First-principles data

Within r2SCAN meta-GGA, double perovskite Sr₂CuTeO₆ (+2.4% equibiaxial strain in (001), other strain components zero) is found to have a nearest-neighbor distance averaged over all atoms of 2.097 Å, a minimum first-shell distance around O of 1.918 Å and a longest O–X distance (X = first-shell neighbor) of 2.033 Å.
Within rVV10, WVS2Te2 (P3m1) is found to have a formation energy of -0.48 eV atom⁻¹.
Ti$_{7}$Cu$_{3}$Al$_{4}$ (P4mm) was studied in MACE-MPA-0 (machine-learned potential), where its incompressibility equals 124 GPa.
TiSi (Cmmm) (-4.5% biaxial strain in the (001) plane, other dimensions held) was studied in DFT (PBEsol), where its nearest-neighbor distance averaged over all atoms equals 2.566 Å, its minimum first-shell distance around Ti equals 2.566 Å and its longest Ti–X distance (X = first-shell neighbor) equals 2.729 Å.
Within BLYP, Co$_{6}$PtNi (P$\bar{6}$m2) is found to have an electronic density of states near the Fermi level (within about 0.2 eV) of 0.693 states/eV per atom, a degree of spin polarisation around E$_{F}$ of -52.80 % and a largest on-site spin moment of 1.660 μ_B.
TiMoN$_{2}$ (P$\bar{6}$m2) (-1.5% equibiaxial strain in (0001), other strain components zero) was studied in DFT (PBEsol), where its calculated bandgap energy equals 0.00 eV.
α-Zr (P63/mmc) was studied in r2SCAN meta-GGA, where its electronic density of states near the Fermi level (within about 0.2 eV) equals 0.814 states/eV per atom.
Within PBE0@PBE, ordered Ge$_{0.5}$Si$_{0.5}$O$_{2}$ (I$\bar{4}$) ((110) biaxial strain, ε = -1.2%) is found to have a calculated bandgap energy of 7.58 eV.
Within rSCAN, Pb3Ge7C2 (Cm) is found to have an electronic density of states near the Fermi level (within about 0.4 eV) of 0.317 states/eV per atom.
In (P6$_{3}$/mmc) was studied in DFT (PBE), where its calculated density equals 6.929 g/cc, its nearest-neighbor distance averaged over all atoms equals 3.387 Å, its cell length a equals 3.391 Å, its c-axis lattice parameter equals 11.05 Å and its avg. NN distance at the In site (12 neighbors) equals 3.389 Å. In the lab, In (A6, I4/mmm) shows a density of 7.31 g/cm³ (298 K).
Within DFT (PBEsol), ordered Sc$_{0.4}$In$_{0.2}$Al$_{0.4}$N (R$\bar{3}$m) ([0001] axis strained uniaxially by +1%) (remark: without LO-TO splitting) is found to have a highest phonon wavenumber at q = 0 (without LO–TO splitting) of 707 cm⁻¹.
Within DFT (PBEsol), galena (PbS) is found to have an incompressibility of 60 GPa. Experimentally, it has a bulk modulus of 52 GPa.
Within DFT (PBEsol), ordered CuCl$_{0.5}$I$_{0.5}$ (P3m1) (remark: without LO-TO splitting) is found to have a highest phonon wavenumber at q = 0 (without LO–TO splitting) of 237 cm⁻¹.
BiAsO4 (I41/a) (+2% biaxial strain in the (001) plane) was studied in DFT (PBE), where its cell length a equals 5.262 Å, its c-axis lattice parameter equals 11.62 Å, its calculated density equals 7.181 g/cc, its nearest-neighbor distance averaged over all atoms equals 1.866 Å, its minimum first-shell distance around Bi equals 2.487 Å and its longest Bi–X distance (X = first-shell neighbor) equals 2.520 Å. As measured, unstrained BiAsO4 (tetragonal, I41/a) has a = 5.09, c = 11.724 Å. As measured, unstrained BiAsO4 (tetrarooseveltite, scheelite type, I41/a) has a density of 7.64 g/cm³ (from X-ray cell).
MgMnGe (P4/nmm) (under uniaxial strain of -2.25% in the [001] direction, other dimensions fixed) was studied in WC, where its electronic density of states near the Fermi level (within about 0.2 eV) equals 0.572 states/eV per atom, its degree of spin polarisation around E$_{F}$ equals -21.73 % and its largest on-site spin moment equals 2.042 μ_B. In experiments on unstrained MgMnGe (P4/nmm), the ordered moment is 3.3 μB (powder, for Mn, 2 K, neutron diffraction).
Within DFT (PBEsol), GeSi2O6 (C2) (+0.8% biaxial strain in the (100) plane) is found to have an effective mass of electrons of 0.52 m0.
Within DFT (PBEsol), In3GaN4 (Cm) is found to have a calculated density of 6.782 g/cc, a nearest-neighbor distance averaged over all atoms of 2.049 Å, a cell length a of 11.41 Å, a b of 3.430 Å, a c-axis lattice parameter of 5.971 Å and an angle β between the conventional lattice vectors a and c of 99.89 degrees.
Within DFT (PBEsol), FePt (R$\bar{3}$m) (AFM stacking of FM (10$\bar{1}$1) layers) is found to have an electronic density of states near the Fermi level (within about 0.4 eV) of 1.171 states/eV per atom, a largest on-site spin moment of 2.664 μ_B and an E − E$_{FM}$ (reference started ferromagnetic) of 85.92 meV per Fe atom. In the lab, FePt (chemically ordered) shows an ordered moment of 2.8 μB (for Fe, neutron diffraction).
Within Stillinger-Weber (force field), HgS (P6$_{3}$mc) (-1.5% equibiaxial strain in (10$\bar{1}$0), other strain components zero) is found to have an elastic strain energy of 5.592 meV atom⁻¹ and an average of the two in-plane principal stresses (tension taken as positive) of -2.434 GPa.
Within rev-vdW-DF2, CdCl2-type NiCl$_{2}$ is found to have a cell length a of 3.449 Å, a c-axis lattice parameter of 16.96 Å, a calculated density of 3.695 g/cc, a nearest-neighbor distance averaged over all atoms of 2.384 Å and a shortest interatomic distance involving Ni of 2.384 Å. Experimentally, it has a = 3.478, c = 17.41 Å and a density of 3.55 g/cm³.
AgCuSnBi (P3m1) was studied in DFT (PBE), where its electronic density of states near the Fermi level (within about 0.2 eV) equals 0.405 states/eV per atom.
Within r2SCAN meta-GGA, stannite-type Ag$_{2}$ZnSnS$_{4}$ is found to have an incompressibility of 62 GPa.
GeBiSb$_{3}$Te$_{7}$ (P3m1) was studied in MACE-MPA-0 (machine-learned potential) (remark: doubtful: it includes the strain energy of another functional's geometry), where its formation energy equals -0.18 eV atom⁻¹.
Hf$_{3}$W$_{2}$N$_{5}$ (R$\bar{3}$m) was studied in MACE-MPA-0 (machine-learned potential) (remark: without LO-TO splitting), where its highest phonon wavenumber at q = 0 (without LO–TO splitting) equals 480 cm⁻¹.
NiSb (Fm-3m) was studied in DFT (PBEsol), where its volume equals 17.4 Å3/atom. Measurements on NiSb (P63/mmc) find a volume of 17.22 Å³/atom (diffraction).
ordered Hf$_{0.75}$Zr$_{0.25}$S$_{1.25}$Se$_{0.75}$ (Pm) ([100] axis strained uniaxially by +1.5%) was studied in HSE06 hybrid DFT, where its calculated bandgap energy equals 1.21 eV.
Within DFT (PBEsol), orthorhombic RuB$_{2}$ ((001) biaxial strain, ε = +0.8%) is found to have an electronic density of states near the Fermi level (within about 0.2 eV) of 0.217 states/eV per atom, an elastic strain energy of 2.207 meV atom⁻¹ and an average of the two in-plane principal stresses (tension taken as positive) of 5.004 GPa.
ZrSi$_{3}$O$_{8}$ (C2) was studied in HSE06@PBE, where its calculated bandgap energy equals 7.00 eV.
Zn4SeTe3 (I-42m) was studied in r2SCAN meta-GGA, where its calculated smallest direct gap equals 1.703 eV.
rock-salt HfN (Fm$\bar{3}$m) was studied in rev-vdW-DF2, where its volume equals 11.5 Å3/atom. As measured, it has a volume of 11.53 Å³/atom (diffraction).
Within DFT (PBE), MgLi (Pm-3m) (on the lattice of MgAg) is found to have a nearest-neighbor distance averaged over all atoms of 2.886 Å and an avg. NN distance at the Li site (8 neighbors) of 2.886 Å.
BAlN$_{2}$ (C2) was studied in DFT (PBEsol) (remark: doubtful), where its directionally averaged hole effective mass (harmonic mean) equals 0.982 m0.